crystal & symmetry & case & method & result & experiment \\
\hline
α-TeI & - & - & r2SCAN+D4 & net spin moment 0.00 μ_B/atom & - \\
CaTaO2N & #26 & - & r²SCAN & V/N 12.3 Å3/atom & - \\
Sr3O2(O2) & Imm2 & - & r²SCAN & theoretical density 4.67 g cm⁻³; formation energy ΔEcp relative to the most competing phases 49 meV per atom & - \\
Nb3O4N2Br & #25 & - & HSE & calculated min. direct gap 2.47 eV & - \\
GeIrSe & P21/c & - & r2SCAN+rVV10 & net spin moment 0.00 μ_B/atom & - \\
GeTe3I2 & #164 & - & r2SCAN+D4 & net spin moment 0.00 μ_B/atom & - \\
LiMgVO4 & #74 & temperature: 300 & Boltzmann equation in PET-MAD, on a structure that the potential relaxed and DFT didn't & relative coherence contribution to the lattice thermal conductivity at 300 K (BTE, machine-learned potential) 16 %; Γ_4ph/Γ_total of heat-carrying modes (300 K, BTE, ML potential) 15 %; MLIP-BTE mean free path Λ50 at 50% thermal conductivity accumulation at 300 K 13.8 nm & - \\
demicheleite-(I) (BiSI) & #62 & - & r2SCAN+D4 & formation energy -0.50 eV atom⁻¹ & formation enthalpy -0.4187 eV/atom (powder, 298 K, EMF with an ionic-liquid electrolyte) \\